Calculated properties

* Co1 K2 O2 (P21/c): r2SCAN total magnetic moment per atom 0.00 μB/atom
* Pd2 Si2 Y1 (I4/mmm): PBE volume 17.3 Å³/atom
* phenacite-type trigermanium tetranitride, (0001) in-plane biaxial strain of +1.5%: PET-MAD-S 1.6 (machine-learned potential) volume 12.6 Å³/atom
* Au1 Ga2 Zn2 (Ccc2), (010) in-plane biaxial strain of -0.5%: PBE (remark: doubtful) perpendicular strain ε⊥ along the (010) normal 0.562 %
* Bi2Te3, sheet, +1% biaxial strain in its plane: PBEsol (remark: without LO-TO splitting) highest-frequency Γ mode without LO–TO splitting 144 cm-1
* F6 Li1 Mo1 Rb2 (Fm-3m), in the Cs2LiMoF6 lattice: r2SCAN total magnetic moment per atom 0.30 μB/atom
* Ag1 Au2 Cu1 Na12 O8 (Amm2), (001) in-plane biaxial strain of -2%: HSEsol theoretical minimum direct band gap 2.994 eV
* Sb1 Sc1 Se2 Te1 (R3m): optB88-vdW average electron effective mass 0.44 mₑ
* Al1 As1 B1 Sb1 (Pmc21), ordering with Pm symmetry, 67% of pairs unlike: LDA (remark: doubtful: it includes the strain energy of another functional's geometry) relative energy vs. the Pm ordering with 50% heteroatomic pairs -28.11 meV per atom
* Cl2 Mo1 P2 W1 (P-6m2): rev-vdW-DF2 a-axis length 3.027 angstrom, cell parameter along the c axis 13.10 angstrom, ρ 6.590 g/cm^3, mean NN distance 2.508 angstrom
* Mg5 O7 Zn2 (I4/mmm), [001] axis strained uniaxially by +1.2%: rigid-ion Morse (force field) strain energy Es 0.965 meV per atom, applied uniaxial stress (σ > 0 for tension) 2.687 GPa
* potassium trifluoromanganate (P4/mmm), in the KFeF3 lattice: LDA largest atomic spin magnetic moment 4.464 Bohr magnetons; vs observed: unstrained KMnF3 (Pnma): ordered moment = 4.8 μB (for Mn, 10 K, neutron powder diffraction)
* Al2 Hf1 Mg1 O6 (I-42m): PBEsol average electron effective mass 0.68 mₑ
* N4 Ta1 Ti2 W1 (P3m1), [0001] axis strained uniaxially by +1.6%: PBEsol average transverse strain -0.389 %
* Cu1 Fe1 Ir4 Se8 (F-43m): PBEsol (remark: not the ground state) total magnetic moment per atom 0.29 μB/atom
* VNiSi (F-43m), on the lattice of TaNiSi: PBEsol Debye temperature ΘD from the average sound velocity 472.9 K